Q: What does PBE+D3(BJ) give for GaBNAs (P-6m2)?
A: The heat of formation is 0.16 eV atom⁻¹.

As measured, Sb (R-3m) has a volume of 29.96 Å³/atom (4 K, diffraction).
Task: estimate the RPBE result for rhombohedral Sb (R-3m).
Answer: V/N 33.1 Å³/atom

Q: What does PBEsol give for IrNiSi₂ (Pm)?
A: The near-Fermi-level density of states (DOS, window half-width ≈ 0.4 eV) is 0.285 states/eV per atom.

Q: What does r2SCAN give for Mg₂YVO₆ (Cmcm)?
A: The magnetization M is 0.00 μ_B/atom.

Task: estimate the PET-OMat-S (machine-learned potential) result for Cd3SSeTe (P3m1).
Answer: bulk modulus 42 GPa

Task: estimate the PBEsol result for Cd₂SnGeO₆ (R3).
Answer: me* 0.19 m₀

Q: What does PBE give for hexagonal close-packed Al (-1% biaxial strain in the (0001) plane) (remark: doubtful)?
A: The strain energy Es is 0.804 meV atom⁻¹.

Task: estimate the PBEsol result for RuCuAl₂ (P4/mmm).
Answer: bulk resistivity × MFP, directional mean 12.10 10⁻¹⁶ Ω m², resistivity–mean free path product in the basal plane 12.11 10⁻¹⁶ Ω m², out-of-plane (c-axis) ρλ product 12.09 10⁻¹⁶ Ω m², Poisson's ratio from the Hill-averaged bulk and shear moduli 0.274, polycrystalline longitudinal sound velocity 6.485 km s⁻¹ and transverse elastic wave velocity in the polycrystal 3.618 km s⁻¹

Q: What does AM05 give for ScTaO₄ (Cmc2₁) (at 10 GPa)?
A: The calculated bandgap is 3.77 eV.

Task: estimate the PBEsol result for Co2ZrSi2 (I4/mmm) (-2.25% uniaxial strain along [110]).
Answer: V/N 13.0 Å³/atom

Task: estimate the PBEsol result for 4H-SiC (+1% biaxial strain in the (0001) plane, other dimensions held).
Answer: ⟨dNN⟩ 1.897 Å, minimum first-shell distance around Si 1.895 Å and maximum distance from Si to its first-shell neighbors 1.902 Å

Task: estimate the LDA result for Pb2MoO5 (C2/m) (-2% uniaxial strain along [010]).
Answer: hole effective mass (harmonic mean over directions) 1.668 m₀, strain energy Es 1.151 meV atom⁻¹ and uniaxial stress (tension positive) -1.203 GPa